WRh3 (#194) by PET-MAD-S 1.6 (machine-learned potential) → ΔEf -0.29 eV/atom
Ti4S2Se5Te (P3m1) by LDA → ΔEf -1.18 eV/atom
MoFe3B4 (#9) by optPBE-vdW (remark: doubtful: it includes the strain energy of another functional's geometry) → ΔEf -0.28 eV/atom
Mg2La2Sb2O (#139) by PBEsol → DOS within ~0.2 eV of EF 0.571 states/eV per atom, Hill-averaged shear modulus GH 41.89 GPa, VRH Young's modulus 105.2 GPa, C11 112.2 GPa, C12 62.51 GPa, C13 36.71 GPa
rutile VO2 (#136), -0.75% [110] uniaxial strain by r2SCAN → unit cell dimension a 4.523 Å, c-axis length 2.837 Å, D_calc 4.747 g/cm^3, ⟨dNN⟩ 1.909 Å, shortest bond length from O to its first coordination sphere 1.906 Å, longest O–neighbour distance in the first coordination sphere 1.927 Å; vs experimental value: unstrained VO2 (C4 (rutile type), P42/mnm): density = 4.65 g/cm³; unstrained VO2 (rutile, P42/mnm): a = 4.54 Å (X-ray diffraction)
ScIrCoSn (#216) by r2SCAN → elastic-constant Debye temperature TD 347.3 K
BaAg2As2 (#139), at a pressure of 2 GPa by r2SCAN → DOS within ~0.2 eV of EF 0.337 states/eV per atom
RuCo2Ni2Si10 (R3m), +1.2% uniaxial strain along [0001] by r2SCAN → mean atomic volume 13.2 Å3/atom
MgSnO3 (#155) by HSE06@PBE → calculated Eg^dir 4.042 eV
Pt3SnSb2 (#63) by MACE-MPA-0 (machine-learned potential) → mean atomic volume 21.2 Å3/atom
MnAl (#221), ↑↑↓↓ spin order by HSE06 → net spin moment 0.00 μB/atom
RbUF6 (#148) by LDA+U (remark: doubtful) → frequency of the lowest Γ-point optical mode (negative values denote imaginary frequencies) 85.55 cm-1
Fe3Se (Cmcm) by r2SCAN → ΔEf 0.10 eV/atom
HfPdAuAl (#216) by HSE06 → frequency of the lowest Γ-point optical mode (negative values denote imaginary frequencies) 72.71 cm-1
SiI3 (#148) by vdW-DF2 → mean atomic volume 43.6 Å3/atom; vs experimental value: volume = 40.90 Å³/atom (173 K, diffraction)
MnFe2Al3 (#123) by PBEsol → unit cell dimension a 2.850 Å, c-axis length 8.756 Å, D_calc 5.779 g/cm^3, ⟨dNN⟩ 2.463 Å
hexagonal Na2CO3, (0001)-plane biaxial strain: -1.5% by GLLB-SC → calculated Eg^dir 7.574 eV
SrCu3Si4O12 (#204) by PBEsol (remark: without LO-TO splitting) → maximum zone-center phonon frequency (no LO-TO splitting) 737 cm-1
BaPbNCl (Pmm2), at 3 GPa by MACE-MPA-0 (machine-learned potential) → mean atomic volume 26.6 Å3/atom
MgTi2O4 (Fd-3m), +1.2% uniaxial strain along [111] by PET-OMAD-S (machine-learned potential) → mean atomic volume 10.7 Å3/atom
Al2SeS (#10) by HLE16 → calculated Eg^dir 2.908 eV
C4H6As10 (P21/c), at 2 GPa by r2SCAN+D3(BJ) → mean atomic volume 15.3 Å3/atom
Gd2AgZn (#123), (001)-plane biaxial strain: -2% by HSE06 → calculated band gap 0.00 eV
SrZn6 (#123) by PBEsol → frequency of the lowest Γ-point optical mode (negative values denote imaginary frequencies) 46.48 cm-1